Simulation summary

We ran vdW-DF2 on TiPtTe4 (P-3m1) (remark: without LO-TO splitting) and found that its highest optical phonon frequency at Γ is 215 cm^-1.
When In4Bi (P-3m1) (uniaxial strain ε = -0.8% along [1-100]) is calculated with DFT (PBEsol) (remark: without LO-TO splitting), the highest optical phonon frequency at Γ is 117 cm^-1.
We ran HSE06 hybrid DFT on hcp Au (P6_3/mmc) (remark: without LO-TO splitting) and found that its highest optical phonon frequency at Γ is 143 cm^-1.
When NaAlS2 (R-3m) is calculated with HSE06 hybrid DFT (remark: without LO-TO splitting), the highest optical phonon frequency at Γ is 447 cm^-1.
When Pt5Pd (Cmmm) (+3% shear strain between [001] and [100]) is calculated with r2SCAN meta-GGA (remark: without LO-TO splitting), the highest optical phonon frequency at Γ is 203 cm^-1.
We ran r2SCAN meta-GGA on HgPbS2 (P-4m2) (remark: without LO-TO splitting) and found that its highest optical phonon frequency at Γ is 251 cm^-1.
We ran r2SCAN meta-GGA on Sr2YScAg2Se6 (Cm) (remark: without LO-TO splitting) and found that its highest optical phonon frequency at Γ is 238 cm^-1.
We ran DFT-LDA on Zr2TiPt (P4/mmm) (remark: without LO-TO splitting) and found that its highest optical phonon frequency at Γ is 245 cm^-1.
When tetragonal BaPbO3 (+1% (100) biaxial strain) is calculated with r2SCAN meta-GGA (remark: without LO-TO splitting), the highest optical phonon frequency at Γ is 604 cm^-1.
We ran optPBE-vdW on NbNi3 (Pm-3m) (remark: without LO-TO splitting) and found that its highest optical phonon frequency at Γ is 228 cm^-1.
When AtBr3 (Cmc2_1) is calculated with rVV10 (remark: without LO-TO splitting), the highest optical phonon frequency at Γ is 174 cm^-1.
We ran DFT (PBEsol) on Ba2TiPbO6 (Amm2) (remark: without LO-TO splitting) and found that its highest optical phonon frequency at Γ is 682 cm^-1.
When SiGeCl4 (Pmn2_1) ((100) in-plane biaxial strain of +3%, no out-of-plane cell relaxation) is calculated with DFT-LDA (remark: without LO-TO splitting), the highest optical phonon frequency at Γ is 605 cm^-1.
When Zr2InN (R3m) is calculated with DFT (PBEsol) (remark: without LO-TO splitting), the highest optical phonon frequency at Γ is 521 cm^-1.
We ran r2SCAN meta-GGA on C40 CrSi2 (uniaxial strain ε = -1.2% along [0001]) (remark: without LO-TO splitting) and found that its highest optical phonon frequency at Γ is 501 cm^-1. Experiment gives CrSi2 (P6222) a highest zone-centre phonon of 456 cm⁻¹ (the highest Raman-active mode, at 295 K, by Raman spectroscopy, on a single crystal).
When Cd3WN4 (I-42m) is calculated with PET-OMAD-S (machine-learned potential) (remark: without LO-TO splitting), the highest optical phonon frequency at Γ is 872 cm^-1.